fluorite-type In2Pt, sheared by +4.5% between the [110] and [001] axes
functional: r2SCAN+SOC
calculated band gap: 0.00 eV

Cd3ZnS4 (space group P3m1)
functional: HSE
calculated band gap: 2.33 eV

rhombohedral As2BiH3Sr3Zn3 (space group R3), pressurized to 5 GPa
functional: HSE
calculated band gap: 1.86 eV

trigonal CHfNb (space group P3m1)
functional: MS2
calculated band gap: 0.00 eV

cubic cerium(IV) oxide, ε_[001] = +1.5%, uniaxial
functional: HSE
calculated band gap: 3.45 eV
measured: unstrained CeO2 (fluorite, Fm-3m): band gap = 3.2 eV (single crystal, UV-visible absorption)

monoclinic magnesium silicon nitride (MgSiN2) (space group Cm)
functional: HSE
calculated band gap: 3.78 eV
measured: MgSiN2 (wurtzite-type superstructure, orthorhombic, Pna21): band gap = 5.6 eV (powder, X-ray absorption and emission spectroscopy)

tetragonal Cu2NiW (space group I4/mmm)
functional: DFT-LDA
calculated band gap: 0.00 eV

rhombohedral gallium monosulfide (GaS) (space group R-3m), ε_[0001] = -1.5%, uniaxial
functional: HSE06+D3(BJ)
calculated band gap: 2.30 eV
measured: GaS (3-layer polytype, R-3m): band gap = 2.55 eV (film, room-temperature photoluminescence)